PET-MAD-S 1.6+D3(BJ) (machine-learned potential) predicts that ZnSiN2 [I-42d] (at 3 GPa) has a volume of 10.0 A^3/atom. SOGGA11 predicts that Pd2Au3In3 [P-62m] has a volume of 19.0 A^3/atom. PET-OMat-S (machine-learned potential) predicts that Ag4Cu2Ga [I4/mmm] has a volume of 17.0 A^3/atom. optB88-vdW gives Ni5Al3 [Cmmm] a volume of 11.8 A^3/atom. SevenNet-l3i5 (machine-learned potential) gives SrRhSn [P4/nmm] a volume of 27.3 A^3/atom. EAM (force field) predicts that MoAu5 [P2/m] has a volume of 17.1 A^3/atom. In the lab, KYS2 (R-3m) shows a volume of 25.54 Å³/atom (293 K, diffraction). SCAN gives KYS2 [R-3m] a volume of 25.7 A^3/atom. PET-OMat-S (machine-learned potential) predicts that Ti2MoNi [P4/mmm] has a volume of 14.7 A^3/atom. In the lab, HO (P41212) shows a volume of 8.24 Å³/atom (diffraction). r2SCAN+D3(BJ) gives solid hydrogen peroxide (HO) [P41212] a volume of 7.4 A^3/atom. OFR2 predicts that ScTi5 [P-62m] has a volume of 18.0 A^3/atom. In experiments on TeO2 (P41212), the volume is 14.66 Å³/atom (diffraction). SevenNet-l3i5 (machine-learned potential) predicts that paratellurite (TeO2) has a volume of 15.7 A^3/atom. rev-vdW-DF2 gives Na2CdSbH [P4/mmm] a volume of 19.8 A^3/atom. HSE06 gives NbCuNi6 [Cmmm] (P = 8 GPa) a volume of 11.0 A^3/atom. PET-OMat-S (machine-learned potential) gives VW2NbSi8 [P4/mmm] a volume of 13.8 A^3/atom. PET-OMAD-S (machine-learned potential) predicts that RhAlCu4 [P4/mmm] has a volume of 12.1 A^3/atom. r2SCANh predicts that NaIrTe2 [P-3m1] has a volume of 25.0 A^3/atom. PET-MAD-S 1.6 (machine-learned potential) gives BeS [P42/mnm] (+3% biaxial strain in the (001) plane) a volume of 15.7 A^3/atom. r2SCANh predicts that HgInNO [Pmc2_1] has a volume of 16.5 A^3/atom. PBEsol predicts that Sr2MgAg [R3m] has a volume of 37.1 A^3/atom. r2SCAN gives CrReFeAl [Pmmm] a volume of 12.4 A^3/atom. r2SCAN predicts that SrCoO6I [P312] has a volume of 13.2 A^3/atom. MACE-MPA-0 (machine-learned potential) gives AlSiP [Cm] a volume of 20.8 A^3/atom. PBEsol predicts that La2PtPb3 [Imm2] has a volume of 29.2 A^3/atom. HSEsol gives BaCdPt2In [F222] a volume of 23.3 A^3/atom.